Simulation summary

[DFT-PBE] PbCaTa2O6 (I-42m): V/N = 13.2 Å³ per atom
[PBE+D3(BJ)] Cd3Sn5O8 (P4mm, tetragonal): V/N = 17.6 Å³ per atom
[DFT-PBEsol] WSiC2 (P3m1, trigonal), ε_biax = -1% in the (0001) plane: V/N = 11.3 Å³ per atom
[PET-OMat-S (machine-learned potential)] ZrTiSi4 (F222): V/N = 15.5 Å³ per atom
[WC] HfTaGe2 (P4/mmm, tetragonal): V/N = 18.5 Å³ per atom
[CHGNet 0.3.0 (machine-learned potential)] C1b NiMnSb: V/N = 17.3 Å³ per atom; vs lab value: volume = 17.16 Å³/atom (diffraction)
[PET-OMat-S (machine-learned potential)] TaNbO5 (Pm, monoclinic), under uniaxial strain of -2% in the [001] direction: V/N = 14.2 Å³ per atom
[DFT-PBE] In2AlAsSb2 (Imm2, orthorhombic), 3 GPa: V/N = 29.9 Å³ per atom